{"compound": "NaBi", "space_group": "P4/mmm", "method": "PBEsol", "N(E) within ~0.2 eV of E_F [states/eV per atom]": 0.358, "mean Fermi speed [10⁵ m/s]": 10.59}
{"compound": "ZrTiS4", "space_group": "P-3m1", "system": "neutral Zr vacancy, 24-atom cell, from the pure elements", "method": "PBE+D3(BJ)", "defect formation enthalpy ΔH_f [eV]": 8.92}
{"compound": "CdI2-type iron(II) bromide", "method": "RPBE", "remark": "doubtful: it includes the strain energy of another functional's geometry", "formation energy from the elements [eV/atom]": -0.42, "lab value": "formation enthalpy -249.8 kJ/mol, or -0.863 eV/atom (298 K)"}
{"compound": "KNaAg₂Se₂", "space_group": "Cm", "method": "PBE+D3", "calculated energy band gap [eV]": 0.48}
{"compound": "MgZn3O4", "space_group": "Pm-3m", "system": "neutral Mg-on-Zn antisite, 32-atom cell", "method": "PBE", "average outward breathing displacement of the defect's nearest neighbours [angstrom]": -0.023, "maximum atomic displacement in the host lattice [angstrom]": 0.025}
{"compound": "CoNiCu₂Al₆", "space_group": "P3m1", "method": "PBEsol", "lowest zone-centre optic mode frequency (negative when imaginary) [cm-1]": 102.9}
{"compound": "chromium tetraboride", "space_group": "Pnnm", "method": "r2SCAN", "N(E) within ~0.2 eV of E_F [states/eV per atom]": 0.076}
{"compound": "O2-lithium cobalt oxide(112̄0) surface", "space_group": "P6₃mc", "system": "7.0 Å thick film", "method": "PBE+U", "remark": "doubtful: it includes the strain energy of another functional's geometry", "surface energy γ [J/m²]": 2.46}
{"compound": "rocksalt lead telluride", "space_group": "Fm3̄m", "system": "substitutional arsenic impurity at the tellurium site, 1 in every 16 substituted", "method": "PBEsol", "lattice parameter a [angstrom]": 6.391, "mean dopant-site bond length (CN = 6) [angstrom]": 3.017, "ΔV_atom/V_atom [%]": -1.894}
{"compound": "α-Ti", "space_group": "P63/mmc", "system": "(11-20) surface, 8.8 Å film", "method": "PBE", "average nearest-neighbor distance ⟨d_NN⟩ [angstrom]": 2.761, "separation of the film's two opposite outermost atomic planes [angstrom]": 7.114, "minimum interatomic distance [angstrom]": 2.732}
{"compound": "MoGe2", "system": "(001) film, about 8 Å thick, with Al for the outermost Ge", "method": "PBEsol", "N(E) within ~0.2 eV of E_F [states/eV per atom]": 0.848}
{"compound": "rock-salt BaTe", "space_group": "Fm-3m", "method": "PBE", "volume [Å³/atom]": 44.1, "lab value": "volume 42.62 Å³/atom (diffraction)"}
{"compound": "CuNiS₂", "space_group": "P3m1", "system": "substitutional zinc impurity at the nickel site (site 3 of 3), 1 in every 9 substituted", "method": "PBE", "N(E) within ~0.4 eV of E_F [states/eV per atom]": 0.494}
{"compound": "Be₂LaScO₅", "space_group": "Cc", "method": "LDA", "remark": "doubtful: it includes the strain energy of another functional's geometry", "formation energy from the elements [eV/atom]": -3.45}
{"compound": "GeSb₂Se₂Te₂", "space_group": "R3m", "system": "neutral antimony self-interstitial, 28-site supercell, all Δμ = 0 relative to the elemental phases", "method": "PET-OMat-S (machine-learned potential)", "remark": "doubtful: it includes the strain energy of another functional's geometry", "defect formation enthalpy ΔH_f [eV]": 1.37}
{"compound": "A15 Mo3Os", "space_group": "Pm-3n", "system": "neutral O interstitial, 32-atom cell, Os-rich", "method": "r2SCAN", "defect formation enthalpy ΔH_f [eV]": -0.15}